formula  space group  system  measured  method  remark  calculated band gap [eV]
Ni1 Pt1 Se2  No. 58  keeping the NiPdSe₂ lattice  -  HSE06  -  0.00
C14H14N4O4  P-1  +1.5% biaxial strain in the (100) plane  -  HSE06+D3  -  3.18
Ga3 In5 Se8  No. 156  +2% [112̄0] uniaxial strain  -  LAK  -  1.08
H1 La2 Li1 O3  No. 71  -  -  HSE06  -  3.18
Cd2 Mg1 S1 Se2  No. 164  -  -  HSE06  -  1.28
In3Al4As6Sb  Imm2  on the lattice of Ga3Al4As6Sb  -  HSE06  -  1.42
Cu1 F1 O1  No. 33  -  -  HSE06+D3(BJ)  doubtful  1.20
Al2 Mg4 Y3  No. 12  keeping the Y₃In₄Al₂ lattice  -  HSE06  -  0.00
Ag2 I6 Ir1  No. 148  -  -  HISS  -  0.00
C1 Si1  No. 156  +1% biaxial strain parallel to (112̄0)  unstrained C1 Si1 (4H, P63mc): band gap 3.2 eV (298 K)  evGW0@r²SCAN  -  2.66
KTlInTiCl6  R3  +2% biaxial strain in the (11-20) plane  -  HSE06  -  2.66
Li2 Mg1 N2 Zn1  No. 160  -  -  r2SCAN  -  1.94
Ge1 Mg1 Se3 Zn1  No. 156  under an applied pressure of 1.5 GPa  -  WC  -  0.00
Cd3 Pb1 S4  No. 6  under biaxial strain of +2.25% in the (001) plane, other dimensions fixed  -  TM  doubtful: it relaxed to a cell whose proportions differ from the given one's by over 8%  1.19
AgZn2GaO4  Aem2  -  -  PBEsol  doubtful: it relaxed to a cell whose proportions differ from the given one's by over 8%  0.11
Pb4 Sr1 Te5  No. 166  -  -  LDA  -  0.99
K5H4Cl  R-3m  -  -  vdW-DF3-opt2  -  3.54
Ga2TeSe  P-3m1  P-3m1 order with 0% unlike pairs  GaTe0.5Se0.5 (alloy, monoclinic, C2/m): band gap 1.8 eV (nanostructure, photoluminescence)  PBEsol+D3  -  0.46
Mg2 O8 Sn5 Zn1  No. 99  -  -  r²SCAN0  -  2.07
CdCN2  R-3m  -  -  HSE06  -  3.65
Hf1 Pt2 Se6  No. 12  -  -  HSE06  -  1.08
CaInBr3  Pnma  -  -  HSE06@PBE  -  3.20
Ba1 La1 S5 Ti2  No. 123  -  -  HSEsol  -  0.00
Hg2 In1 Y2  No. 127  -4.5% biaxial strain parallel to (100)  -  HSE06  -  0.00
Hf2 Rh1 V3  No. 166  +1% biaxial strain parallel to (0001)  -  r²SCAN+SOC  -  0.00
As2 Ge3 Sb1  No. 12  +1.5% biaxial strain parallel to (001)  -  HSEsol  -  0.62
beta-Ga₂Se₃  -  shear strain of +5.4% between the [100] and [010] directions  unstrained Ga2Se3 (β, Cc): band gap 1.98 eV (300 K, indirect, optical absorption)  HSE06  -  2.08
Cl6 Co1 Rh1  No. 148  under an applied pressure of 12 GPa  -  MN12-SX  -  2.17
Cd2 S3 Se1 Zn2  No. 156  -  -  HSE03  -  2.14
HgIn4As4Se  R3m  -  -  HSE06  -  0.28
B4 Sb5 Sc1  No. 82  -  -  HSE06  -  1.17
Cs1 In2 K1 O2  No. 8  -  -  HSE06  -  1.27